{"compound": "Be₂Si₂Bi₃Sb", "space_group": "C2, monoclinic", "method": "SevenNet-l3i5 (machine-learned potential)", "volume [Å³/atom]": 27.5}
{"compound": "sulvanite-type Cu₃VTe₄", "method": "PET-OMAD-S (machine-learned potential)", "volume [Å³/atom]": 24.6}
{"compound": "Nowotny–Juza LiZnAs", "system": "at 6 GPa", "method": "DFT-r2SCAN", "volume [Å³/atom]": 15.8}
{"compound": "L12 Ni₃In", "system": "+2.4% uniaxial strain along [001]", "method": "DFT-r2SCAN", "volume [Å³/atom]": 12.7}
{"compound": "CuAu-ordered CuInS₂", "space_group": "P4̄m2, tetragonal", "experiment": "CuInS2 (I-42d): volume = 21.20 Å³/atom (diffraction)", "method": "vdW-DF2", "volume [Å³/atom]": 23.8}
{"compound": "NbSiP", "space_group": "P4/nmm, tetragonal", "method": "vdW-DF-C09", "volume [Å³/atom]": 15.1}
{"compound": "Cs2TlTaSe4", "space_group": "I-42m", "method": "DFT-PBEsol", "volume [Å³/atom]": 35.8}
{"compound": "AlInN2", "space_group": "P-4m2", "method": "PET-OMAD-S (machine-learned potential)", "volume [Å³/atom]": 12.8}
{"compound": "P4Se3", "space_group": "Pnma", "method": "HSE06+D3(BJ)", "volume [Å³/atom]": 24.2}
{"compound": "WTeO₆", "space_group": "R3̄, rhombohedral", "method": "DFT-PBEsol", "volume [Å³/atom]": 12.3}
{"compound": "SrCuSi", "space_group": "P4/nmm, tetragonal", "method": "DFT-HSE06", "volume [Å³/atom]": 21.9}
{"compound": "ScInSb₂S₆", "space_group": "R3m, rhombohedral", "method": "rVV10", "volume [Å³/atom]": 23.8}
{"compound": "PbZnCd2Se2Te2", "space_group": "Cm", "method": "DFT-r2SCAN", "volume [Å³/atom]": 31.2}
{"compound": "Ti₂CdCl₄", "space_group": "C2/m, monoclinic", "system": "at 2 GPa", "method": "r2SCAN+rVV10", "volume [Å³/atom]": 22.0}
{"compound": "Sc₂GeSe", "space_group": "P6₃/mmc, hexagonal", "method": "DFT-HSE06", "volume [Å³/atom]": 21.1}
{"compound": "HfRhPtSi", "space_group": "I4̄m2, tetragonal", "method": "vdW-DF3-opt1", "volume [Å³/atom]": 15.3}
{"compound": "K₂GeCl₆", "space_group": "I4/m, tetragonal", "method": "TM", "volume [Å³/atom]": 24.8}
{"compound": "YScAsTe", "space_group": "R3m, rhombohedral", "method": "AM05", "volume [Å³/atom]": 24.1}
{"compound": "Sr₂CuO₃", "space_group": "Immm, orthorhombic", "experiment": "volume = 14.54 Å³/atom (diffraction)", "method": "HISS", "volume [Å³/atom]": 14.3}
{"compound": "L21 CrCo₂Al", "system": "-1% biaxial strain in the (001) plane", "method": "PET-OMat-S (machine-learned potential)", "volume [Å³/atom]": 11.5}
{"compound": "A15 V₃Au", "system": "-0.8% biaxial strain in the (110) plane", "experiment": "unstrained V3Au (Pm-3m): volume = 15.57 Å³/atom (diffraction)", "method": "DFT-PBEsol", "volume [Å³/atom]": 13.8}
{"compound": "Ba₂AgCu", "space_group": "P4/mmm, tetragonal", "method": "DFT-r2SCAN", "volume [Å³/atom]": 32.0}
{"compound": "MgOBr", "space_group": "C2/m, monoclinic", "method": "r2SCAN+D3(BJ)", "volume [Å³/atom]": 17.3}
{"compound": "GaAlP2", "space_group": "R3m", "method": "DFT-HSE06", "volume [Å³/atom]": 20.5}